Within r2SCAN+rVV10, K2Na2SrP2 (R-3m, No. 166) is found to have a formation enthalpy of -0.61 eV atom⁻¹.
Within r2SCAN+rVV10 with independent particles and HSE06's gap, where absorption reaches 1 per μm, AgPO3 (P212121, No. 19) (gap: HSE06, wavelength: 1550, thickness: 500) (remark: 0.56 eV above the gap) is found to have a photon energy at which the absorption coefficient reaches 1 μm⁻¹ of 4.58 eV.
Within DFT (r2SCAN), CaCuSi (P63/mmc, No. 194) is found to have a lowest plasma energy Ep over electric-field directions of 2.12 eV, a total solar absorptance of a smooth, flat surface of 39 %, a −ε1/ε2 at 555 nm of 0.68, a R(555 nm) of 66 %, a visible light transmittance of a film 10 nm thick of 41 % and a reflectance difference between polarizations at 555 nm of 42 points.
RaGa2O4 (I-4, No. 82) was studied in DFT (r2SCAN), where its net spin moment equals 0.00 μ_B/atom.
RbAu3S2 (P-3m1, No. 164) was studied in r2SCAN+rVV10, where its maximum eigenvalue of the hole effective-mass tensor equals 1.17 mₑ, its separation ΔE between the top valence band and the next lower band at the hole band edge equals 0.00 eV, its minimum energy separation to the next conduction band for states near the CBM equals 0.93 eV and its minimum energy spacing between the highest and second-highest valence bands near the band edge equals 0.00 eV.
AgSb2Se3Cl (P21/m, No. 11) was studied in r2SCAN+rVV10, where its V/N equals 25.5 Å³ per atom.
SrZnGe (P63/mmc, No. 194) was studied in DFT-PBEsol, where its electron-phonon resistivity at 300 K along the direction of highest conductivity equals 71.21 μΩ cm, its resistivity anisotropy ρ_max/ρ_min equals 3.89, its phonon-limited electrical resistivity at 77 K from the Ziman formula equals 18.17 μΩ cm, its temperature coefficient of resistivity (TCR) due to electron-phonon scattering at 300 K equals 0.35 % per K, its τ_Drude(300 K) equals 17.2 fs and its unscreened plasma energy ħω_p calculated with the PBEsol functional equals 1.74 eV.
BaSr3Pt2 (R3m, No. 160) was studied in DFT-PBEsol, where its density ρ equals 5.73 g/cc and its density of states at the Fermi level equals 0.37 per eV per atom.
antiperovskite Fe3RhN (Pm-3m, No. 221) was studied in DFT (r2SCAN), where its V/N equals 11.3 Å³ per atom.
Within DFT (r2SCAN), In2Se3 (Cm) is found to have a theoretical E_gap of 0.76 eV. When In2Se3 (α) is measured, the band gap is 1.2 eV.
Within r2SCAN+rVV10, CaY2Se4 (P2/m, No. 10) is found to have a net spin moment of 0.00 μ_B/atom.
Within DFT (r2SCAN), RbSnF3 (R3m, No. 160) is found to have a net spin moment of 0.00 μ_B/atom.
Ba3Al2N4 (Pnna, No. 52) was studied in hybrid DFT (HSE06), where its theoretical lowest direct bandgap equals 2.70 eV.
RaCaGe (P4/nmm, No. 129) was studied in r2SCAN+rVV10, where its formation enthalpy equals -0.66 eV atom⁻¹.
cubic MoC (Fm-3m, No. 225) was studied in DFT (r2SCAN), where its density ρ equals 8.65 g/cc, its cohesive energy per atom equals 6.46 eV atom⁻¹ and its density of states at the Fermi level equals 0.583 per eV per atom. Experimentally, it has a density of 9.15 g/cm³ (fcc).
CsNO3 (Pmmn, No. 59) was studied in G0W0@r2SCAN (with r2SCAN's spin-orbit coupling added), where its theoretical G0W0+SOC direct band gap equals 7.24 eV and its theoretical minimum direct gap minus fundamental gap from G0W0 with spin-orbit coupling equals 0.00 eV.
vacancy-ordered double perovskite Cs2TeI6 was studied in r2SCAN+rVV10, where its theoretical E_gap equals 1.46 eV. In the lab, it shows an optical gap of 1.59 eV (UV-vis reflectance).
NaZn4Al (P-6m2, No. 187) was studied in DFT (r2SCAN), where its net spin moment equals 0.00 μ_B/atom.
Cs2HgCl4 (Pnma, No. 62) was studied in the Bethe-Salpeter equation (on r2SCAN's bands), where its S1 exciton binding energy (BSE) equals 1.241 eV, its energy of the first bright exciton relative to the lowest singlet exciton equals 0.000 meV, its energy of the first non-dark singlet exciton relative to the lowest singlet equals 0.000 meV, its total oscillator strength of the lowest bright exciton equals 0.67 per nm³, its oscillator strength f of the lowest-energy bright exciton, maximized over light polarization equals 2.0 per nm³ and its E(S1) − E(T1) equals 644.6 meV.
SrTiO3 (R-3c) was studied in hybrid DFT (HSE06), where its theoretical lowest direct bandgap equals 3.40 eV, its density ρ equals 5.16 g/cc and its signed distance to the hull of all other phases (positive above) equals -35 meV/atom. As measured, SrTiO3 (perovskite, Pm-3m) has a smallest direct gap of 3.75 eV (ellipsometry). As measured, SrTiO3 (tausonite, cubic perovskite, Pm-3m) has a density of 5.12 g/cm³.
BaYTe2 (P63/mmc, No. 194) was studied in DFT-PBEsol, where its net spin moment equals 0.00 μ_B/atom.
SrCu (P63/mmc) was studied in DFT (r2SCAN), where its width of the photon-energy interval showing hyperbolic behaviour equals 0.00 eV, its chroma C* equals 19, its color coordinate L* equals 84, its color coordinate a* equals 0.00, its CIELAB yellow-blue coordinate b* equals 19 and its lowest plasma energy Ep over electric-field directions equals 3.90 eV.
Within Slack's formula on r2SCAN's elastic constants, PdAu2O4 (Cmmm, No. 65) is found to have a lattice thermal conductivity estimated with the Slack equation at 300 K of 1.3 W/m·K.
C15 CaAl2 was studied in DFT (r2SCAN), where its total solar absorptance of a smooth, flat surface equals 33 %, its −ε1/ε2 at 250 nm equals 1.39, its R(250 nm) equals 68 %, its visible light transmittance of a film 10 nm thick equals 29 % and its reflectance difference between polarizations at 250 nm equals 0 points.
Within DFT-PBEsol, CsRbSe (P4/nmm) is found to have a density ρ of 4.02 g/cc.
infinite-layer SrFeO2 (P4/mmm, No. 123) was studied in r2SCAN+rVV10, where its m*_DOS,e equals 0.49 mₑ, its lightest principal electron mass equals 0.15 mₑ, its effective electron mass mn* in the direction of largest mass equals 0.93 mₑ, its energy of the next band above the CBM at the same k-point, relative to the CBM equals 1.34 eV, its valence-band DOS effective mass equals 5.48 mₑ and its smallest principal effective mass of holes equals 0.54 mₑ.
Within DD-RSH-CAM with spin-orbit coupling, β-GaSe is found to have a theoretical DD-RSH-CAM Eg(min. direct) − Eg(fundamental) of 0.09 eV.
CsCd2Sb2 (I4/mmm) was studied in r2SCAN+rVV10, where its formation enthalpy equals -0.35 eV atom⁻¹.
LaBiTa2O8 (C2, No. 5) was studied in r2SCAN+rVV10, where its net spin moment equals 0.00 μ_B/atom.
Within DFT (r2SCAN), Mn2SeS (Pmmn, No. 59) is found to have a maximum eigenvalue of the hole effective-mass tensor of 0.66 mₑ, a separation ΔE between the top valence band and the next lower band at the hole band edge of 0.06 eV, a minimum energy separation to the next conduction band for states near the CBM of 0.00 eV and a minimum energy spacing between the highest and second-highest valence bands near the band edge of 0.01 eV.
AgCuBr2 (P-4m2, No. 115) was studied in DFT (r2SCAN), where its formation enthalpy equals -0.37 eV atom⁻¹.
LiAu3 (I4/mmm) was studied in phonons alone in PBEsol, at 300 K, where its electron mean free path λ (300 K) equals 26.1 nm.